Calculated properties

tin zinc oxide (SnZnO2) in P21/m, monoclinic; PBE+D3(BJ); computed band gap 0.9 eV
scandium indium aluminum nitride (Sc2InAlN4) in Cm, monoclinic, at 5 GPa; PBEsol0; computed band gap 3.1 eV
chromium molybdenum nitride (CrMoN2) in Cm, monoclinic; SCAN; computed band gap 0.0 eV
strontium tin selenide (Sr3SnSe) in P3m1, trigonal, on the lattice of Sr3GeSe; HSE06@PBE; computed band gap 0.9 eV
Li5ClBr4 in I4/mmm; hybrid DFT (HSE06); computed band gap 6.3 eV
SnSb2Te4 in R-3m, rhombohedral; HSEsol; computed band gap 0.2 eV
NbTaZrPtS8 in P2/m, monoclinic; DFT (PBEsol); computed band gap 0.0 eV
AlGa2PAs2 in Imm2, orthorhombic, -1.2% uniaxial strain along [001]; HSE06@PBE; computed band gap 1.9 eV
AsNbTe4 in Cmmm, orthorhombic, at 0.5 GPa; DFT (PBE); computed band gap 0.0 eV
wurtzite AlAs in P63mc; GW (G0W0@PBE); computed band gap 2.4 eV; vs experiment: AlAs (zincblende, F-43m): band gap 2.15 eV (300 K, indirect, excitonic gap, photoluminescence)
B1 MgS, +1.8% shear strain between [001] and [110]; B3LYP; computed band gap 4.1 eV
ScRuZn2 in Fm-3m; revPBE; computed band gap 0.0 eV
tantalum titanium silicide (Ta2TiSi6) in C222, orthorhombic, -3% uniaxial strain along [010], other dimensions held; DFT (PBEsol); computed band gap 0.0 eV
Hf6CN3 in Pm, monoclinic; RPBE; computed band gap 0.0 eV
wolframite-type NbScO4 in P2/c, monoclinic; DFT (r2SCAN); computed band gap 4.1 eV; vs experiment: optical gap 4.8 eV (from a fit with excitons, not a Tauc plot, at room temperature, by diffuse reflectance, on a powder)
ordered AlP0.5Sb0.5 in P-4m2, tetragonal, on the lattice of Al2AsSb; DFT (PBEsol); computed band gap 0.5 eV
Zr3TiN4 in Imma; LAK; computed band gap 0.0 eV
Cd2SeTe in P3m1, at 8 GPa; GW (G0W0@PBE); computed band gap 1.1 eV
zinc-blende CdSe in F-43m; B3LYP; computed band gap 1.6 eV; vs experiment: band gap 1.7 eV (zincblende, 300 K)
Mn2SbCd in P-6m2, hexagonal; DFT (PBE); computed band gap 0.0 eV
BaHgBi intermetallic in P63/mmc, hexagonal, at 1 GPa; DFT (r2SCAN); computed band gap 0.0 eV
ZrO2 in P42/nmc, -4.5% biaxial strain in the (100) plane; RPBE; computed band gap 3.8 eV; vs experiment: unstrained ZrO2 (tetragonal, P42/nmc): band gap 5.8 eV
ScIn2GaN4 in P3m1; WC; computed band gap 0.8 eV
NiO8Cl2, sheet; RPBE+U; computed band gap 4.3 eV